First-principles data

HSE06 predicts that SrPtO3 (Cmcm) has a theoretical bandgap energy of 2.84 eV. r2SCAN+rVV10 predicts that Mn2GeI6 (P-31m) has a cell volume per atom of 34.3 Å³/atom. r2SCAN predicts that Ge3SnSe2Te2 (P4mm) (uniaxial [110] strain of +0.8%) has an energy difference ΔE with respect to the unstrained lattice of 0.624 meV/atom and a tension-positive uniaxial stress of 1.044 GPa. r2SCAN gives Pb2Sn3HgTe6 (C2/m) (-1.6% uniaxial strain along [010]) a maximum first-shell bond length around mercury of 3.304 Å and a mean lateral strain ε_lat of 0.562 %. PBEsol gives anatase titanium dioxide (-1.5% axial strain along [100] at fixed cross-section) a median of the optical transition energies of 5.468 eV, an energy difference ΔE with respect to the unstrained lattice of 3.368 meV/atom and a tension-positive uniaxial stress of -5.740 GPa. AM05 gives Ga2Sb2Te5Se (P1) a CBM effective mass of 0.53 mₑ. PET-OMAD-S (machine-learned potential) predicts that V2Ir3Hg (P4/mmm) has a cell volume per atom of 14.5 Å³/atom. rVV10 gives C26H16O2 (P21/c) (at 1.5 GPa) a cell volume per atom of 8.8 Å³/atom. In the lab, C26H16O2 (P21/c) at ambient pressure shows a volume of 10.26 Å³/atom (296 K, diffraction). vdW-DF-cx gives Pb2C (Fm-3m) a D(E) averaged from about 0.2 eV below to about 0.2 eV above EF of 0.136 states/eV per atom. PBEsol+DMFT gives ScMnPb (Pnma) a largest local d moment surviving at long times in the paramagnet of 3.379 Bohr magnetons and a max. d-shell μ_inst of 3.551 Bohr magnetons. HISS predicts that Ti5Mo4Ni (P4/mmm) has a cell volume per atom of 15.1 Å³/atom. HSE06 predicts that cubic perovskite rubidium lead trichloride has a cell volume per atom of 36.6 Å³/atom. r2SCAN predicts that In2Al2BP5 (Cm) (under biaxial strain of +1.2% in the (010) plane) has an energy difference ΔE with respect to the unstrained lattice of 3.429 meV/atom and a mean in-plane stress σ∥ (positive = tensile) of 2.296 GPa. AM05 predicts that KO3Br (P2_1/m) has a formation energy per atom of -0.63 eV/atom. Experiment gives KO3Br (R3m) a formation enthalpy of -360.2 kJ/mol (298 K). HSE06+D3 predicts that C18H16Cl2N4Pd (P-1) (P = 0.5 GPa) has a theoretical bandgap energy of 4.21 eV. SevenNet-0 (machine-learned potential) predicts that FeCo2Ga3 (P4/mmm) (+3% (001) biaxial strain, out-of-plane dimension fixed) has an energy difference ΔE with respect to the unstrained lattice of 20.01 meV/atom and a mean in-plane stress σ∥ (positive = tensile) of 7.996 GPa.